Calculated properties

We ran r2SCAN+rVV10 on cubic Hf3MgN4 [Pm-3m, No. 221] and found that its magnetic moment is 0.00 μB per atom.
We ran DFT (r2SCAN) on orthorhombic AlLa3C3 [Pnma, No. 62] and found that its magnetic moment is 0.00 μB per atom.
We ran DFT (PBEsol) on cubic MnTa [Pm-3m, No. 221] and found that its magnetic moment is 0.00 μB per atom.
We ran DFT (r2SCAN) on Mn5In2Si [I4/mmm] (remark: the magnetic order is undecided) and found that its magnetic moment is 0.38 μB per atom.
We ran r2SCAN+rVV10 on Hg3Cd8HfSe12 [P1] and found that its magnetic moment is 0.00 μB per atom.
We ran DFT (r2SCAN) on CaMgCu4 [F-43m] and found that its magnetic moment is 0.00 μB per atom.
When orthorhombic IrCa3 [Pnma, No. 62] is calculated with DFT (r2SCAN), the magnetic moment is 0.00 μB per atom.
When WMo7Se16 [Cm] is calculated with r2SCAN+rVV10, the magnetic moment is 0.00 μB per atom.
When orthorhombic MnSmSi2 [Cmcm, No. 63] is calculated with DFT (r2SCAN) (remark: 4f moments left out), the magnetic moment is 0.00 μB per atom. In the lab, it shows a saturation moment per atom of 0.475 μB (powder, 4.2 K, magnetisation extrapolated to infinite field).
When orthorhombic Pd5La3Si [Imma, No. 74] is calculated with DFT (r2SCAN), the magnetic moment is 0.00 μB per atom.
We ran DFT (r2SCAN) on Ba15CdTi24O64 [Cm] and found that its magnetic moment is 0.00 μB per atom.
When orthorhombic Sn15SiO32 [Fmmm, No. 69] is calculated with B3LYP, the magnetic moment is 0.00 μB per atom.
We ran r2SCAN+rVV10 on tetragonal Ca2SrF6 [I4/mmm, No. 139] and found that its magnetic moment is 0.00 μB per atom.
We ran DFT (r2SCAN) on orthorhombic Pd4Ca3Ge4 [Immm, No. 71] and found that its magnetic moment is 0.00 μB per atom.
When trigonal cadmium perrhenate (CdRe2O8) [P-3m1, No. 164] is calculated with rev-vdW-DF2, the magnetic moment is 0.00 μB per atom.
We ran r2SCAN+rVV10 on SrTe2 [I4/mcm] and found that its magnetic moment is 0.00 μB per atom.